First-principles data

compound, space group, system, measured, method, remark, volume [Å³ per atom]
ZnCd4S2Se3, "Imm2, no. 44", -, -, DFT (r2SCAN), -, 26.1
SnSi7, I-42m, -2% biaxial strain in the (001) plane, -, MACE-MPA-0 (machine-learned potential), -, 21.8
Ga3PAs2, "I-4m2, no. 119", (001) in-plane biaxial strain of +2.4%, -, PET-MAD-S 1.6+D3(BJ) (machine-learned potential), -, 22.1
Zn5Co, "R32, no. 155", -, -, optB88-vdW, -, 13.1
Y2ZnO4, "Fd-3m, no. 227", -, -, OFR2, -, 14.0
cubic Laves phase Cr2Nb, -, uniaxial strain ε = +2.4% along [110], unstrained Cr2Nb (Fd-3m): volume = 14.13 Å³/atom (diffraction), DFT (PBEsol), -, 13.6
Nb2Ta3TiN6, "R32, no. 155", -, -, DFT (PBEsol), -, 10.3
tetraarsenic triselenide, "R-3m, no. 166", -, -, DFT (LDA), doubtful: it relaxed to a cell whose proportions differ from the given one's by over 8%, 21.2
strontium hafnium oxide, "Cmcm, no. 63", (001) in-plane biaxial strain of +1%, -, DFT (r2SCAN), -, 13.9
W4Se5STe2, "P1, no. 1", -, -, MACE-MPA-0+D3(BJ) (machine-learned potential), -, 21.4
PdNi3Fe2, "P4/mmm, no. 123", -, -, DFT (PBEsol), -, 11.4
Ga2AgNi2, "P-3m1, no. 164", -, -, r2SCAN-L, -, 14.8